DFT results

r2SCAN+U+rVV10 run on Mg2VO3 (P-3m1) finished: theoretical minimum vertical gap between the valence and conduction bands = 2.70 eV
DFT-HSE06 run on monoclinic Al2 Be1 N4 Si1 (Pc, monoclinic) finished: theoretical minimum vertical gap between the valence and conduction bands = 6.53 eV
DFT-HSE06 run on monoclinic Lu1 O9 Sb3 (P2₁/m, monoclinic) finished: theoretical minimum vertical gap between the valence and conduction bands = 3.38 eV
DFT-HSE06 run on hexagonal Na1 P1 Sr1 (P-62m, hexagonal) finished: theoretical minimum vertical gap between the valence and conduction bands = 2.00 eV
DFT-HSE06 run on Sr3AlN3 (P63/m) finished: theoretical minimum vertical gap between the valence and conduction bands = 1.41 eV, theoretical energy gap including spin-orbit interaction = 1.37 eV
DFT-HSE06 run on trigonal Ba1 Bi2 O6 (P-31m, trigonal) finished: theoretical minimum vertical gap between the valence and conduction bands = 2.86 eV, theoretical energy gap including spin-orbit interaction = 2.85 eV; vs measured: optical gap = 1.93 eV (diffuse reflectance), band gap = 2.6 eV (powder, 295 K, diffuse reflectance)
DFT-HSE06 run on orthorhombic Ba3 Cr1 O6 (Cmc2₁, orthorhombic) finished: theoretical minimum vertical gap between the valence and conduction bands = 2.25 eV, ρ = 4.51 g/cc, formation energy with respect to competing phases = 22 meV/atom
DFT-HSE06 run on forsterite (magnesium orthosilicate) (Pnma, orthorhombic) finished: theoretical minimum vertical gap between the valence and conduction bands = 6.75 eV; vs measured: band gap = 8.4 eV (forsterite, single crystal)
DFT-HSE06 run on rhombohedral Ba2 I1 P1 (R-3m, rhombohedral) finished: theoretical minimum vertical gap between the valence and conduction bands = 1.98 eV
DFT-HSE06 run on chalcopyrite CdSiAs2 (I-42d) finished: theoretical minimum vertical gap between the valence and conduction bands = 1.43 eV, theoretical energy gap including spin-orbit interaction = 1.39 eV; vs measured: band gap = 1.55 eV (chalcopyrite), band gap = 1.6 eV
r2SCAN+rVV10 run on Bi2(SeO4)(TeO3)2 (C2/c) finished: theoretical minimum vertical gap between the valence and conduction bands = 3.90 eV
DFT-HSE06 run on orthorhombic Ag2 Mn1 Se4 Si1 (Pmn2₁, orthorhombic) finished: theoretical minimum vertical gap between the valence and conduction bands = 1.98 eV, theoretical energy gap including spin-orbit interaction = 1.97 eV
DFT-HSE06 run on monoclinic Ge1 Rb1 S3 Tl1 (C2/m, monoclinic) finished: theoretical minimum vertical gap between the valence and conduction bands = 2.96 eV
DFT-HSE06 run on trigonal Al1 I1 O6 Sr1 (P312, trigonal) finished: theoretical minimum vertical gap between the valence and conduction bands = 5.04 eV
DFT-HSE06 run on cubic Ba6 S8 Zr1 (Fm-3m, cubic) finished: theoretical minimum vertical gap between the valence and conduction bands = 3.16 eV
DFT-HSE06 run on BaSrY4O8 (Pmc21) finished: theoretical minimum vertical gap between the valence and conduction bands = 4.98 eV
DFT-HSE06 run on ZnAlPS (R3m) finished: theoretical minimum vertical gap between the valence and conduction bands = 3.13 eV
DFT-HSE06 run on orthorhombic Cd1 Hg2 S1 Te2 (Imm2, orthorhombic) finished: theoretical minimum vertical gap between the valence and conduction bands = 0.42 eV, theoretical energy gap including spin-orbit interaction = 0.26 eV
HSEsol run on cubic boron arsenide (F-43m, cubic) finished: theoretical minimum vertical gap between the valence and conduction bands = 4.11 eV, ρ = 5.32 g/cc, formation energy with respect to competing phases = -9 meV/atom; vs measured: smallest direct gap = 4.12 eV (298 K, ellipsometry), density = 5.22 g/cm³ (zincblende, 300 K)
DFT-HSE06 run on elpasolite cesium sodium yttrium chloride finished: theoretical minimum vertical gap between the valence and conduction bands = 6.51 eV
DFT-HSE06 run on trigonal Er₂O₂Se (erbium oxyselenide) (P-3m1, trigonal) (remark: 4f levels left out) finished: theoretical minimum vertical gap between the valence and conduction bands = 3.19 eV
DFT-HSE06 run on trigonal Al1 Sb1 Te1 Zn1 (P3m1, trigonal) finished: theoretical minimum vertical gap between the valence and conduction bands = 1.51 eV, theoretical energy gap including spin-orbit interaction = 1.30 eV
DFT-HSE06 run on tetragonal O8 Si1 Zr3 (I-42m, tetragonal) finished: theoretical minimum vertical gap between the valence and conduction bands = 5.86 eV
DFT-HSE06 run on rhombohedral GaS (gallium(II) sulfide) (R-3m, rhombohedral) finished: theoretical minimum vertical gap between the valence and conduction bands = 2.58 eV; vs measured: GaS (3-layer polytype, R-3m): band gap = 2.55 eV (film, room-temperature photoluminescence)
DFT-HSE06 run on GaAs (gallium arsenide) finished: theoretical minimum vertical gap between the valence and conduction bands = 1.45 eV; vs measured: band gap = 1.35 eV (ZnS type, 298 K)
DFT-HSE06 run on tetragonal Be1 S5 Zn4 (I-4m2, tetragonal) finished: theoretical minimum vertical gap between the valence and conduction bands = 3.76 eV
DFT-HSE06 run on tetragonal H5 Rb3 Zn1 (I4/mcm, tetragonal) finished: theoretical minimum vertical gap between the valence and conduction bands = 4.39 eV
DFT-HSE06 run on hexagonal Na₂Se₂ (sodium diselenide) (P6₃/mmc, hexagonal) finished: theoretical minimum vertical gap between the valence and conduction bands = 1.47 eV, ρ = 3.30 g/cc, formation energy with respect to competing phases = -16 meV/atom; vs measured: density = 3.35 g/cm³ (Li2O2 type)
DFT-HSE06 run on tetragonal Ba4 O1 P2 (I4/mmm, tetragonal) finished: theoretical minimum vertical gap between the valence and conduction bands = 1.30 eV
DFT-HSE06 run on pyrochlore yttrium dititanate (Fd-3m, cubic) finished: theoretical minimum vertical gap between the valence and conduction bands = 4.56 eV, ρ = 5.02 g/cc, formation energy with respect to competing phases = -5 meV/atom; vs measured: density = 5.03 g/cm³ (pyrochlore, directly measured density)
DFT-HSE06 run on monoclinic Sb1 Se2 (C2/m, monoclinic) finished: theoretical minimum vertical gap between the valence and conduction bands = 1.46 eV
DFT-HSE06 run on trigonal Br2 Ca2 Se1 (P-3m1, trigonal) finished: theoretical minimum vertical gap between the valence and conduction bands = 4.94 eV, theoretical energy gap including spin-orbit interaction = 4.16 eV